Rh3Al4 (Cmmm, No. 65) was studied in DFT-r2SCAN, where its energy of formation equals -1.0 eV/atom. Within DFT-HSE06, Mg4Ti3O10 (P1, No. 1) is found to have a calculated band gap of 5.0 eV. Within DFT-r2SCAN, Ti3TcRh2 (P4/mmm, No. 123) is found to have a volume of 15 Å³/atom. Within DFT-HSE06, Cd3SiO5 (cadmium oxyorthosilicate) (R3m, No. 160) is found to have a calculated band gap of 1.7 eV. Hf3Ni3Sb4(310) surface (I-43d, No. 220) (spin-paired calculation) was studied in DFT-r2SCAN (remark: may be polar), where its surface energy equals 1.4 J/m2. Na2BeSiSe4 (C2, No. 5) was studied in DFT-r2SCAN, where its density equals 3.55 g/cm³, its energy above competing phases equals 26 meV/atom and its cohesive energy equals 3.56 eV/atom. Within DFT-r2SCAN, monoclinic Nb6C5 is found to have an energy of formation of -0.6 eV/atom. A neutral Se vacancy in α-GeSe (Pnma) (Se-rich) was studied in r2SCAN+rVV10, where its defect formation energy equals 2.5 eV. Within r2SCAN+rVV10, BaLaHOF2 (P4/nmm, No. 129) is found to have a volume of 18 Å³/atom. TlPa3O8 (P-3m1, No. 164) was studied in r2SCAN+rVV10, where its volume equals 15 Å³/atom. Within r2SCAN+U, MgNi7Si4O16 (R-3m, No. 166) is found to have a volume of 9 Å³/atom. Sr11As6O2(101) surface (P-4m2, No. 115) was studied in DFT-r2SCAN (remark: may be polar), where its surface energy equals 0.7 J/m2. Within r2SCAN+rVV10, 2H-niobium(IV) sulfide is found to have a largest atomic moment of 0.42 μB, a magnetisation of 0.00 T and a lead of parallel spins over the best other order of -6 meV per magnetic atom. Within DFT-r2SCAN, the (10-12) surface of Al2GeC (P63/mmc) is found to have a surface energy of 1.2 J/m2. hollandite titanium(IV) oxide was studied in DFT-HSE06, where its volume equals 13 Å³/atom. Experiment gives TiO2 (P42/mnm) a volume of 10.41 Å³/atom (diffraction). Within DFT-HSE06, Cu3ScTe3 (Imm2) is found to have a calculated least direct gap of 1.94 eV. The (211) surface of InCl (indium monochloride) (Pm-3m, No. 221) was studied in r2SCAN+rVV10 (remark: perhaps lowered by a distortion), where its surface energy equals 0.2 J/m2. Within DFT-r2SCAN, Zr2Si3 (Pmma, No. 51) is found to have an energy of formation of -0.8 eV/atom. ScNb3O6 (P6322, No. 182) was studied in r2SCAN, with faces that a learned potential relaxed and DFT didn't, where its formation energy of a 5 nm particle, from slabs that a learned potential relaxed and DFT didn't equals -2.744 eV per atom. Within DFT-HSE06, MgCdHfTe4 (I-4, No. 82) is found to have a calculated band gap of 2.0 eV. Within DFT-r2SCAN, Fe12GeSi8Te3 (P4mm, No. 99) is found to have a net moment of 0.0 μB/atom. Pb2MnO4 (P42/mbc, No. 135) was studied in r2SCAN+U, where its volume equals 15 Å³/atom. Experiment gives Pb2MnO4 (P-421c) a volume of 14.98 Å³/atom (diffraction). Within DFT-r2SCAN, Li4Pr2BeSiO8 (P-42m, No. 111) is found to have a density of 4.72 g/cm³ and an energy above competing phases of 65 meV/atom. NiCu4Zn(113) surface (Pmma, No. 51) was studied in DFT-r2SCAN, where its adsorption energy of whole H2 in r2SCAN equals -0.45 eV.